[r²SCAN+U] Y3Mn2As2F7 in Imm2: largest atomic magnetic moment = 4.20 μB, spontaneous magnetization = 0.00 T, energy advantage of parallel spin alignment over the best alternative arrangement = -333 meV per magnetic atom
[r²SCAN+U] FeV₂SbO₈ in Immm: calculated Eg = 1.3 eV
[r2SCAN] MnCoSb₂ in P3̄m1: largest atomic magnetic moment = 3.80 μB, spontaneous magnetization = 0.67 T, absolute DOS spin polarization at EF = 41 %, energy advantage of parallel spin alignment over the best alternative arrangement = 51 meV per magnetic atom
[r2SCAN] Mn₄Co₄N in I4/mmm: D(EF) = 0.537 per eV per atom
[r²SCAN+U] FeO(OH) in Fdd2: energy advantage of parallel spin alignment over the best alternative arrangement = -176 meV per magnetic atom
[HSE06+D3] Tl₃LuO₄ in P3m1: calculated smallest direct gap = 1.82 eV, ρ_calc = 10.87 g/cm3
[r²SCAN+U] Ca₃Fe₂O₅ in C2: ρ_calc = 4.20 g/cm3, formation energy ΔEcp relative to the most competing phases = 49 meV atom⁻¹
[r²SCAN+U] Fe₃GaO₆ in Pna2₁: largest atomic magnetic moment = 3.91 μB, spontaneous magnetization = 0.55 T, energy advantage of parallel spin alignment over the best alternative arrangement = -172 meV per magnetic atom
[r2SCAN] LiTbMgHg₄ in I4̄m2 (remark: 4f levels left out): calculated Eg = 0.0 eV
[r²SCAN+rVV10] Rb2OsCl6 in I4/mmm: ρ_calc = 4.00 g/cm3, formation energy ΔEcp relative to the most competing phases = -69 meV atom⁻¹, cohesive energy per atom = 3.53 eV per atom
[PBE] Cr₂SiO₆ in P4₂/mnm: bulk modulus B = 248 GPa
[PBE] In4SiS4 in P-421c: calculated Eg = 0.8 eV
[PBE] GdNi in P6₃/mmc: largest atomic magnetic moment = 6.99 μB, spontaneous magnetization = 1.94 T, absolute DOS spin polarization at EF = 17 %, energy advantage of parallel spin alignment over the best alternative arrangement = 2.9 meV per magnetic atom; vs measured: GdNi (Cmcm): saturation moment per atom 3.7 μB (bulk magnetization)
[r²SCAN+rVV10] La₂Ru₂Br in P6̄m2: volume per atom = 27 Å³ per atom
[HSE06] K₂PdCl₄ in P4/mmm: calculated Eg = 3.1 eV; vs measured: optical gap 1.83 eV (single crystal, 8 K, optical absorption)
[r²SCAN+rVV10] RbCoGe₂O₆ in Cmcm: bulk modulus B = 79 GPa
[r2SCAN] Cr₃Ni in P4/mmm: heat of formation = 0.1 eV per atom
[r²SCAN+rVV10] IrTeCl in P63/mmc: ρ_calc = 7.83 g/cm3, formation energy ΔEcp relative to the most competing phases = 78 meV atom⁻¹, cohesive energy per atom = 4.24 eV per atom
[HSE06] AgAl₂Te₃I in Cm: calculated smallest direct gap = 2.05 eV
[r2SCAN] KCrSe₂ in R3̄m: heat of formation = -1.1 eV per atom
[PBE] MgRh₇H₂ in P4/mmm, element: H: average binding energy of the H atoms = 0.09 eV per atom, volume expansion on H insertion, relative to the empty host = 4.9 %, E_hull of the fully H-depleted phase (that phase excluded from the hull) = 24 meV atom⁻¹, magnitude of the volume change on inserting all its H = 4.9 %, average H binding energy = 0.09 eV
[r2SCAN] LiNiBe₅ in P6̄m2: volume per atom = 9 Å³ per atom
[r²SCAN+rVV10] Cs₂LiCo(CN)₆ in Fm3̄m: ρ_calc = 2.90 g/cm3, formation energy ΔEcp relative to the most competing phases = 54 meV atom⁻¹, cohesive energy per atom = 5.47 eV per atom
[PBEsol] γ''-FeN: ρ_calc = 6.38 g/cm3, D(EF) = 0.62 per eV per atom
[r2SCAN] LiAlSi in F-43m: bulk modulus B = 67 GPa
[r2SCAN] KMn2CuSb2 in I41md: ρ_calc = 5.13 g/cm3, formation energy ΔEcp relative to the most competing phases = 67 meV atom⁻¹, cohesive energy per atom = 3.01 eV per atom
[r²SCAN+U] CsFe₂O₄ in P6̄2c: total magnetic moment per atom = 0.0 μB per atom
[HSE06] NaBeH₃ in P2₁2₁2₁: calculated Eg = 6.3 eV
[r2SCAN] C40 NbSi₂: ρ_calc = 5.67 g/cm3, cohesive energy per atom = 5.79 eV per atom, D(EF) = 0.34 per eV per atom; vs measured: density 5.6 g/cm³ (hexagonal)
[r2SCAN] KRhTe2 in R-3m: total magnetic moment per atom = 0.0 μB per atom
[r2SCAN] EuIrZn₂ in Cmcm: largest atomic magnetic moment = 6.68 μB, spontaneous magnetization = 0.00 T, absolute DOS spin polarization at EF = 0.0 %, energy advantage of parallel spin alignment over the best alternative arrangement = -10 meV per magnetic atom
[PBE] Ta₉W₂B₈ in Immm: total magnetic moment per atom = 0.0 μB per atom